Simulation summary

- Br2CoPd5, 2D sheet: PBEsol average nearest-neighbor distance 2.644 Å, separation of the outermost nuclei along the surface normal 7.241 Å, a-axis length 3.870 Å, ⟨dNN⟩ (Br site, 4-fold coordination) 2.638 Å
- C2Si [P-3m1, trigonal]: r2SCAN calculated Eg 0.33 eV
- double perovskite AlH6LiNa2, +2% uniaxial strain along [110]: GW (G0W0 from PBE) calculated direct gap Eg,dir 4.982 eV
- In2ScAl2N5 [R3m]: LDA E_form -1.08 eV per atom
- K3Sb2Cl9 [P321]: r2SCAN (remark: doubtful: it includes the strain energy of another functional's geometry) E_form -1.54 eV per atom
- AsGa3NP [P3m1, trigonal], +3.6% biaxial strain in the (11-20) plane, other dimensions held: PET-OMAD-S (machine-learned potential) strain energy per atom 27.14 meV atom⁻¹, average of the two in-plane principal stresses (tension taken as positive) 6.081 GPa
- AgW [Pmma, orthorhombic]: PBE E_form 0.67 eV per atom
- L10 FeNi, -0.5% uniaxial strain along [100]: PBE net magnetic moment μ 1.63 μB per atom [expt.: unstrained Fe0.5Ni0.5 (alloy, Fm-3m): saturation moment per atom 1.65 μB (magnetisation)]
- O6Pb2SnZr [P4/mmm, tetragonal]: PBE atomic volume 14.3 Å^3/atom
- half-Heusler BiMgNi: r2SCAN density of states N(E) averaged over approximately EF ± 0.2 eV 0.473 states/eV per atom, average Fermi velocity 6.948 10⁵ m/s
- alpha-AuF6O2: r2SCAN+D3(BJ) longest center-to-vertex distance in the Au coordination polyhedron 1.920 Å
- I6Pb2Sn [P-3m1, trigonal], +1.5% biaxial strain in the (0001) plane: rVV10 a-axis length 4.654 Å, c-axis lattice parameter 20.52 Å, ρ 5.584 g/cm^3, average nearest-neighbor distance 3.275 Å, shortest bond length from Sn to its first coordination sphere 3.253 Å, longest center-to-vertex distance in the Sn coordination polyhedron 3.253 Å